* orthorhombic KBiTi₂O₆ in Pma2: MS2 calculated E_g^dir 2.79 eV [measured: K0.5Bi0.5TiO3 (alloy, P4mm): optical gap 3.01 eV (ceramic, direct, UV-visible)]
* Sc4In2O9 in P-3c1: HSE06 hybrid DFT calculated E_g^dir 5.00 eV, theoretical density 5.11 g cm⁻³, energy above the lowest-energy combination of other phases 50 meV per atom
* γ-Ti₃O₅: r²SCAN+U calculated E_g^dir 0.10 eV [measured: Ti3O5 (C2/m): band gap 0.3 eV (single crystal, 295 K, onset of optical conductivity from polarized reflectivity)]
* MgO in F-43m: HSE06 hybrid DFT calculated E_g^dir 5.27 eV, theoretical density 2.82 g cm⁻³ [measured: MgO (magnesia, Fm-3m): band gap 7.8 eV; MgO (periclase, Fm-3m): density 3.58 g/cm³ (298 K)]
* BaSe2 in I4/mcm: HSE06 hybrid DFT calculated E_g^dir 2.35 eV
* monoclinic ordered Cs₀.₈₇₅Li₀.₁₂₅Pb in C2/c: HSE06 hybrid DFT calculated E_g^dir 0.75 eV, calculated E_g^SOC 0.77 eV
* Mg6As3P in Ia-3: HSE06 hybrid DFT calculated E_g^dir 2.00 eV
* PbS2 in P-3m1: HSE06 hybrid DFT calculated E_g^dir 0.98 eV, calculated E_g^SOC 0.91 eV
* tetragonal HgAsP in P4₁2₁2: HSE06 hybrid DFT calculated E_g^dir 1.08 eV
* BaY2ReIrH12 in R3m: HSE06 hybrid DFT calculated E_g^dir 2.24 eV
* tolbachite (CuCl₂): HSE06 hybrid DFT calculated E_g^dir 2.97 eV
* monoclinic BaSnGeSbAs in Pm: HSE06 hybrid DFT calculated E_g^dir 0.50 eV, theoretical density 5.53 g cm⁻³, energy above the lowest-energy combination of other phases 43 meV per atom
* monoclinic La₂TiO₅ in P2₁/c: DFT (PBEsol) calculated E_g^dir 3.69 eV
* tetragonal ordered Ge₀.₉Si₀.₁ in I4̄: r²SCANh calculated E_g^dir 1.23 eV, calculated E_g^SOC 0.89 eV, theoretical density 5.07 g cm⁻³, energy above the lowest-energy combination of other phases 2 meV per atom
* monoclinic BiZn₄Sb₇O₁₆ in Pm: HSE06 hybrid DFT calculated E_g^dir 3.46 eV
* Mg5Al6O14 in P-1: HSE06 hybrid DFT calculated E_g^dir 6.73 eV
* MgZnAl2Sb2Te2 in P21: r2SCAN meta-GGA calculated E_g^dir 1.84 eV
* rhombohedral Sr₂MgTeO₆ in R3̄m: HSE06 hybrid DFT calculated E_g^dir 5.02 eV
* K2TeSe in P31m: HSE06+D3 calculated E_g^dir 1.85 eV, calculated E_g^SOC 0.92 eV, theoretical density 3.33 g cm⁻³, energy above the lowest-energy combination of other phases 39 meV per atom
* triclinic ordered Ga₀.₅Al₁.₅Te₃ in P1: HSE06 hybrid DFT calculated E_g^dir 1.39 eV, calculated E_g^SOC 1.28 eV
* hexagonal Zn₂Sn₃O₈ in P6₃mc: HSE06 hybrid DFT calculated E_g^dir 3.36 eV, theoretical density 6.46 g cm⁻³, energy above the lowest-energy combination of other phases 80 meV per atom
* orthorhombic SrIr₂O₄ in Pnma: HSE06 hybrid DFT calculated E_g^dir 2.50 eV
* Li2GeSe3 in Cc: HSE06 hybrid DFT calculated E_g^dir 2.27 eV, calculated E_g^SOC 2.20 eV
* cubic PbSiO₃ in Pm3̄m: r²SCANh calculated E_g^dir 4.36 eV, calculated E_g^SOC 2.95 eV, theoretical density 9.29 g cm⁻³, energy above the lowest-energy combination of other phases 421 meV per atom [measured: PbSiO3 (phase not stated): density 6.49 g/cm³ (given as specific gravity)]